Calculated properties

AsBiFr₄P₄ (Fmm2); HSE06; volume: 42 Å³ per atom
AgCa₈Cd₃ (P422); HSE06; volume: 34 Å³ per atom
infinite-layer CaCuO₂, +1.6% biaxial strain in the (110) plane, other dimensions held; WC; density of states within about 0.2 eV of the Fermi level: 0.180 states/eV per atom; mean Fermi velocity: 6.617 10⁵ m/s; energy relative to the unstrained cell: 5.345 meV/atom; mean in-plane stress, positive in tension: 4.524 GPa
NiTeZn (F-43m); HSE06 (remark: without LO-TO splitting); highest zone-center phonon frequency: 159 cm⁻¹
Sr4ZnIn (P4/mmm); MACE-MPA-0 (machine-learned potential) (remark: without LO-TO splitting); highest zone-center phonon frequency: 100 cm⁻¹
CrF₆Rb (R-3), -1.2% biaxial strain in the (0001) plane; PBEsol; largest spin moment on one atom: 0.882 μB; energy relative to the unstrained cell: 0.381 meV/atom; mean in-plane stress, positive in tension: -0.363 GPa
CrB-type ScSi, -2% uniaxial strain along [010]; HSE06; calculated band gap: 0.0 eV [measured: unstrained ScSi (Cmcm): band gap 0 eV (metallic, no gap)]
GeSi3C3Sn (Pm); r²SCAN; formation energy: 0.2 eV per atom
Li₃PS₃ (R3m); PBEsol; elastic constant C33: 47.00 GPa; elastic constant C44: 11.00 GPa; Poisson's ratio (Hill average): 0.353; longitudinal speed of sound in a polycrystal: 4.862 km/s; transverse speed of sound in a polycrystal: 2.319 km/s; elastic Debye temperature: 297.6 K
Na₃O₆ScY₂ (C2/m); DD-r2SCANH; calculated band gap: 7.6 eV
CaAuCu (Imm2); LAK (remark: doubtful: it includes the strain energy of another functional's geometry); formation energy: -0.5 eV per atom
C₃GeSnZr₃ (Amm2); PET-MAD-S 1.6 (machine-learned potential); lowest optical phonon at the zone centre (negative if imaginary): 58.25 cm⁻¹
TiW₃ (Pm-3n); LDA; volume: 15 Å³ per atom
ilmenite NiO₃Ti (R-3); evGW0@r2SCAN (remark: not the ground state); calculated band gap: 4.1 eV
Hg5Se4Te (R3m), +1.2% uniaxial strain along [0001]; LDA; calculated band gap: 0.0 eV
Au₄GaHf (Cmmm); HSE06; volume: 18 Å³ per atom
B₂InN₂P (I-4m2); LDA; formation energy: -0.2 eV per atom
α-KrF2 (I4/mmm), at 2 GPa; r2SCAN+rVV10; volume: 16 Å³ per atom
ordered Ge₀.₂Si₀.₈C (Imm2); PBEsol (remark: without LO-TO splitting); highest zone-center phonon frequency: 878 cm⁻¹
Na2MnSnBr6 (R3); LDA (remark: doubtful: it includes the strain energy of another functional's geometry); formation energy: -1.2 eV per atom
ordered Sn₀.₁₂₅Ge₀.₈₇₅ (Pmm2); rSCAN; density of states within about 0.2 eV of the Fermi level: 0.017 states/eV per atom
InGaAl2Sb4 (P-4m2); r²SCAN; calculated band gap: 0.8 eV
MoPt2Se4Te2 (C2/m); rev-vdW-DF2; density of states within about 0.2 eV of the Fermi level: 0.405 states/eV per atom; spin polarisation near the Fermi level: 44.61 %; largest spin moment on one atom: 1.906 μB
I₆LiTl₂Y (Fm-3m); LDA (VWN) (remark: doubtful); mean electron effective mass: 0.41 electron masses
Al₃Hf₂W (R-3m), +1.5% uniaxial strain along [0001]; HSE06 (remark: without LO-TO splitting); highest zone-center phonon frequency: 491 cm⁻¹
Al₂BiO₈Sb (Cmmm); BLYP; calculated band gap: 0.0 eV
BaLi₂Ni₃ (P6/mmm); AM05; density of states within about 0.2 eV of the Fermi level: 0.467 states/eV per atom
Na2Li4PSb (Pmm2); optPBE-vdW; mean electron effective mass: 0.33 electron masses
AlInSi₂Sr₂Zn₄ (C2); HSE12; volume: 21 Å³ per atom
ordered AlAs₀.₂₅Sb₀.₇₅ (P3m1), +3% uniaxial strain along [0001], other dimensions held; r²SCAN; energy relative to the unstrained cell: 9.598 meV/atom; uniaxial stress, positive in tension: 3.596 GPa
AgMgSr₂ (P4/mmm), on the lattice of Sr2AgZn; HSE06 (remark: doubtful); mean Fermi velocity: 5.463 10⁵ m/s
L12 MnPt3 (Pm-3m); HLE17; net magnetic moment: 1.2 μB per atom [measured: net moment 1.01 μB/atom (give or take 0.08, on a bulk sample)]